Computed values

| compound | space group | system | observed | functional | result |
|---|---|---|---|---|---|
| rutile-type IrO₂ | - | at 12 GPa | - | PET-OMAD-S (machine-learned potential) | elastic tensor component C44 112.9 GPa; isotropic Poisson ratio (VRH) 0.382 |
| TiCu2Al | Fm-3m | at 16 GPa | - | DFT-PBEsol | elastic tensor component C44 142.8 GPa; isotropic Poisson ratio (VRH) 0.329; longitudinal acoustic velocity (polycrystalline average) 6.857 km/s; transverse wave speed cT in a polycrystalline solid 3.464 km/s; Debye temperature (elastic) 503.5 K |
| BaAuAs | P63/mmc | - | - | DFT-PBEsol | elastic tensor component C44 29.50 GPa; isotropic Poisson ratio (VRH) 0.264; longitudinal acoustic velocity (polycrystalline average) 3.495 km/s; transverse wave speed cT in a polycrystalline solid 1.980 km/s; Debye temperature (elastic) 219.8 K |
| CuAu-ordered Ga₂PAs | P4̄m2 | - | - | PET-OMAD-S (machine-learned potential) | elastic tensor component C44 53.20 GPa; isotropic Poisson ratio (VRH) 0.261; HV (empirical estimate) 6.121 GPa; longitudinal acoustic velocity (polycrystalline average) 5.130 km/s; transverse wave speed cT in a polycrystalline solid 2.916 km/s; Debye temperature (elastic) 347.8 K |
| RuCuAl2 | P4/mmm | - | - | PET-OMat-S (machine-learned potential) | elastic tensor component C44 99.36 GPa; isotropic Poisson ratio (VRH) 0.263; longitudinal acoustic velocity (polycrystalline average) 6.309 km/s; transverse wave speed cT in a polycrystalline solid 3.576 km/s; Debye temperature (elastic) 498.2 K |
| TaW2Nb | F-43m | - | - | DFT-PBEsol | elastic tensor component C44 65.59 GPa; Drude plasma energy ħω_p averaged over directions 8.059 eV; bulk resistivity × MFP, directional mean 6.442 10⁻¹⁶ Ω m²; isotropic Poisson ratio (VRH) 0.360; longitudinal acoustic velocity (polycrystalline average) 4.739 km/s; transverse wave speed cT in a polycrystalline solid 2.217 km/s |
| HfIr₃ | Pm3̄m | - | - | DFT-PBEsol | elastic tensor component C44 227.8 GPa; isotropic Poisson ratio (VRH) 0.267; longitudinal acoustic velocity (polycrystalline average) 5.069 km/s; transverse wave speed cT in a polycrystalline solid 2.857 km/s; Debye temperature (elastic) 383.1 K |
| zinc-blende FeN | F-43m | - | - | DFT-PBEsol | elastic tensor component C44 109.6 GPa; isotropic Poisson ratio (VRH) 0.381; longitudinal acoustic velocity (polycrystalline average) 8.013 km/s; transverse wave speed cT in a polycrystalline solid 3.513 km/s; Debye temperature (elastic) 564.0 K |
| NiCuAl | I4mm | - | - | MACE-MPA-0 (machine-learned potential) | elastic tensor component C44 101.8 GPa; isotropic Poisson ratio (VRH) 0.381 |
| rhombohedral GeTe | - | - | Poisson's ratio 0.27 (resonant ultrasound spectroscopy at room temperature), longitudinal speed of sound 3.384 km/s (rhombohedral, ceramic, 300 K, ultrasonic flaw detector), transverse speed of sound 1.8 km/s (polycrystal, resonant ultrasound spectroscopy), Debye temperature 166 K (calorimetric, from liquid-helium-range heat capacity) | PET-OMAD-S (machine-learned potential) | elastic tensor component C44 41.30 GPa; isotropic Poisson ratio (VRH) 0.220; longitudinal acoustic velocity (polycrystalline average) 3.472 km/s; transverse wave speed cT in a polycrystalline solid 2.079 km/s; Debye temperature (elastic) 230.9 K |
| HfZrBSi | P4/mmm | - | - | MACE-MPA-0 (machine-learned potential) | elastic tensor component C44 37.59 GPa; isotropic Poisson ratio (VRH) 0.279; longitudinal acoustic velocity (polycrystalline average) 5.629 km/s; transverse wave speed cT in a polycrystalline solid 3.116 km/s; Debye temperature (elastic) 403.0 K |
| Li₃Al₂ | R3̄m | - | - | PET-OMAD-S (machine-learned potential) | elastic tensor component C44 26.78 GPa; isotropic Poisson ratio (VRH) 0.170; longitudinal acoustic velocity (polycrystalline average) 7.164 km/s; transverse wave speed cT in a polycrystalline solid 4.516 km/s; Debye temperature (elastic) 588.0 K |